DFT results

## ordered TaW$_{1.5}$Mo$_{0.5}$N$_3$ in Cm, neutral N vacancy (V$_{\mathrm{N}}$) (next to 1 Ta and 5 W), 36-atom cell, from the pure elements
MS0 results
remark: doubtful: it includes the strain energy of another functional's geometry
defect formation energy: -0.04 eV

## ordered In$_{0.5}$Ga$_{0.25}$Al$_{0.25}$P in Amm2, neutral Ga self-interstitial (Ga$_{\mathrm{i}}$), 32-atom cell, from the pure elements
PET-OMat-S (machine-learned potential) results
defect formation energy: 2.55 eV

## BaNb$_4$O$_6$ in P4/mmm, Ag atom occupying a Nb lattice site (Ag$_{\mathrm{Nb}}$) (5-fold site), 1 in 16
r2SCAN+SOC results
energy of substitution: 4.03 eV

## PbTe(11$\bar{2}$0) surface in P6$_3$/mmc, 13.5 Å film
SCAN+rVV10 results
calculated E$_g$: 0.64 eV
experiment: bulk PbTe (phase not stated): band gap 0.31 eV (298 K, direct, at L point)

## SrHN(110) surface in Cmcm, 12.0 Å film
HISS results
IP: 3.76 eV

## VAl12 in Im-3, Hg substituting for Al, 1 in 24
PBEsol results
electronic DOS in a window of about ±0.4 eV centered on the Fermi energy: 0.549 states/eV per atom

## PtPdRb2O4(010) surface in #38, thickness t = 12.1 Å
HSE06 results
calculated E$_g$: 0.00 eV

## HfNb$_2$IrO$_8$ in Cmmm, neutral O self-interstitial (O$_{\mathrm{i}}$), 24-atom cell
PBEsol+DMFT results
largest screened d-shell local moment in the paramagnetic phase: 0.000 Bohr magnetons
largest instantaneous d-electron local moment: 1.393 Bohr magnetons

## Pt$_2$Bi$_3$Te in P$\bar{3}$, Sb atom occupying a Bi lattice site (Sb$_{\mathrm{Bi}}$), 1 in 18
HLE17 results
electronic DOS in a window of about ±0.4 eV centered on the Fermi energy: 0.466 states/eV per atom

## ordered K$_{0.5}$Na$_{0.5}$AlSi in P4mm, neutral Na vacancy (V$_{\mathrm{Na}}$), 48-atom cell, from the pure elements
r2SCAN+D4 results
defect formation energy: 0.93 eV

## beta-As$_2$Te$_3$, Lu atom occupying a Te lattice site (Lu$_{\mathrm{Te}}$) (3-fold site), 1 in 21
r2SCAN+rVV10 results
calculated widest gap in the density of states around E$_F$: 0.524 eV
calculated ε(lowest unoccupied) − ε(highest occupied): 0.000 eV
experiment: undoped As2Te3 (alpha, monoclinic, C2/m): band gap 0.46 eV

## Cd$_2$HgTe$_3$ in Cmc2$_1$
Stillinger-Weber (force field) results
θ$_D$^el: 169.9 K